{"compound": "layered hexagonal AlN", "space_group": "P63/mmc", "system": "(10-10) surface, 5.7 Å film", "experiment": "AlN (P63mc): electron affinity 1.9 eV", "method": "PBE+D3", "conduction band minimum below the vacuum level [eV]": 3.24}
{"compound": "NiAs-type chromium(II) telluride", "space_group": "P6₃/mmc", "system": "(112̄0) surface plane, 4.1 Å film", "method": "PBEsol", "total magnetic moment per atom [μ_B/atom]": 2.00}
{"compound": "CsRbB2C14", "space_group": "Imm2", "method": "PET-OMat-S (machine-learned potential)", "formation enthalpy [eV/atom]": -0.17}
{"compound": "Mg₂S₃Se₃Zn₄", "space_group": "P3m1", "system": "Cu_{Zn} (site 2 of 4), 1 in 12", "method": "PBEsol", "ΔE_sub [eV]": 1.78}
{"compound": "AlGa2PAs2", "space_group": "Imm2", "system": "(100) surface, 4.0 Å film", "method": "HSE06@PBE", "calculated band-gap energy [eV]": 2.57}
{"compound": "Hf₂Si (dihafnium silicide)", "system": "(101) slab, about 10 Å thick, with Ga for the outermost Si", "method": "LDA", "work function φ [eV]": 3.93}
{"compound": "L12 AgAu₃", "method": "PBEsol", "bulk modulus K [GPa]": 161}
{"compound": "BrPbS₂Sb", "space_group": "C2/m", "system": "Cl_{S} (4-fold site), 1 in 12", "method": "PBE", "ΔE_sub [eV]": -0.39}
{"compound": "Ir₆Ru", "space_group": "C2/m", "method": "PBEsol", "lattice constant a [Å]": 8.547, "unit-cell edge length b [Å]": 3.823, "c lattice constant [Å]": 6.045, "ρ [g/cm^3]": 21.30, "mean NN distance [Å]": 2.686, "∠(a, c) of the conventional cell [degrees]": 98.12}
{"compound": "Hf2ZrMoO8", "space_group": "Amm2", "system": "neutral O vacancy (site 2 of 6), 24-atom cell", "method": "PBE", "average outward breathing displacement of the defect's nearest neighbours [Å]": -0.106, "largest displacement of a host atom [Å]": 0.533}
{"compound": "AlSSeTl", "space_group": "R3m", "system": "neutral v_{Se}, 28-atom cell, from the pure elements", "method": "WC", "remark": "doubtful: it includes the strain energy of another functional's geometry", "formation energy E_f [eV]": 1.82}
{"compound": "CdMgTe₃Zn", "space_group": "P3m1", "method": "HSE06@PBE", "calculated smallest valence-to-conduction band gap at the same k-point [eV]": 1.614}
{"compound": "zinc-blende tungsten monocarbide", "method": "revPBE", "density of electronic states g(E) within roughly 0.4 eV on either side of the Fermi level [states/eV per atom]": 0.557}
{"compound": "HfNF", "space_group": "F-43m", "system": "(110) surface, 16.3 Å film", "method": "PBEsol", "mean NN distance [Å]": 2.155, "separation of the film's two opposite outermost atomic planes [Å]": 15.33, "minimum interatomic distance [Å]": 2.027}
{"compound": "AgCl (silver monochloride)", "space_group": "P6₃mc", "system": "(101̄0) surface plane, 7.3 Å film", "experiment": "AgCl (Fm-3m): electron affinity 3 eV", "method": "PBE", "conduction band minimum below the vacuum level [eV]": 4.65}
{"compound": "Cl₅Cs₂ISn", "space_group": "I4mm", "method": "PBE", "ρ [g/cm^3]": 3.416, "mean NN distance [Å]": 2.834, "lattice constant a [Å]": 7.925, "c lattice constant [Å]": 10.66, "mean nearest-neighbour distance of I [Å]": 2.857, "mean nearest-neighbour distance of Cl [Å]": 2.488}
{"compound": "ordered BiBr₁.₅I₁.₅", "space_group": "Cm", "system": "nanosheet, 2 layers", "method": "LDA", "remark": "doubtful", "IP [eV]": 6.66}
{"compound": "Ag₂NiSn", "space_group": "P4/nmm", "method": "WC", "remark": "doubtful: it includes the strain energy of another functional's geometry", "formation enthalpy [eV/atom]": -0.05}
{"compound": "2H-aluminum monophosphide", "system": "neutral Fᵢ, 36-atom cell, P-rich", "method": "WC", "remark": "doubtful: it includes the strain energy of another functional's geometry", "formation energy E_f [eV]": -2.06}
{"compound": "Sn3CuO4", "space_group": "P4mm", "system": "In substituting for Cu, 1 in 4", "method": "r2SCAN", "density of electronic states g(E) within roughly 0.4 eV on either side of the Fermi level [states/eV per atom]": 0.173}
{"compound": "ordered HfSnS₁.₅Se₂.₅", "space_group": "Pm", "system": "neutral v_{S} (site 2 of 3), 24-atom cell, from the pure elements", "method": "PBE+D3(BJ)", "remark": "doubtful", "formation energy E_f [eV]": 1.83}
{"compound": "ordered AlP₀.₆As₀.₄", "space_group": "Imm2", "system": "(100) surface plane, 3.9 Å film", "method": "HSEsol", "calculated smallest valence-to-conduction band gap at the same k-point [eV]": 2.859}
{"compound": "antifluorite disodium telluride", "system": "(110) surface plane, 10.2 Å film", "method": "LDA", "IP [eV]": 4.68}
{"compound": "AgCl₆Cs₂Ga", "space_group": "P3̄m1", "system": "(112̄0) surface plane, 11.1 Å film", "method": "PBE", "mean NN distance [Å]": 2.617, "separation of the film's two opposite outermost atomic planes [Å]": 10.82, "minimum interatomic distance [Å]": 2.386}
{"compound": "ZrSe₂ (zirconium(IV) selenide)", "space_group": "P2₁/c", "system": "Nb_{Zr}, 12.5% Nb", "method": "r2SCAN", "lattice constant a [Å]": 6.442, "unit-cell edge length b [Å]": 6.686, "c lattice constant [Å]": 6.682, "average bond length at the dopant site (7 nearest neighbors) [Å]": 2.703, "ΔV_atom/V_atom [%]": -0.631}
{"compound": "Ta₂O₅ (ditantalum pentoxide)", "space_group": "Pbam", "system": "neutral Hᵢ, 28-atom cell, O-rich", "method": "PBE", "formation energy E_f [eV]": 1.12}
{"compound": "AlCuTi₂", "space_group": "P4/mmm", "method": "r2SCAN", "density of electronic states g(E) within roughly 0.4 eV on either side of the Fermi level [states/eV per atom]": 0.603, "spin polarisation near the Fermi level [%]": 9.34, "highest spin magnetic moment among all atomic sites [μB]": 0.592}
{"compound": "Cs4Sb3As3", "space_group": "Cm", "method": "r2SCAN", "calculated band-gap energy [eV]": 0.58}
{"compound": "ordered ZnSe₀.₄Te₀.₆", "space_group": "R3m", "method": "Stillinger-Weber (force field)", "remark": "without LO-TO splitting", "maximum zone-center phonon frequency (no LO-TO splitting) [cm^-1]": 316}
{"compound": "cubic boron monoarsenide", "space_group": "F4̄3m", "experiment": "volume 13.63 Å³/atom (diffraction)", "method": "LDA", "atomic volume [A^3/atom]": 13.2}
{"compound": "diamond cubic Si", "space_group": "Fd-3m", "system": "(001) surface, 17.8 Å film, hydrogen-capped", "method": "HSEsol", "IP [eV]": 5.27}
{"compound": "ordered Cd₀.₅Hg₀.₅Se₀.₅Te₀.₅", "space_group": "R3m", "system": "(112̄0) surface plane, 6.7 Å film", "method": "HSEsol", "conduction band minimum below the vacuum level [eV]": 3.93}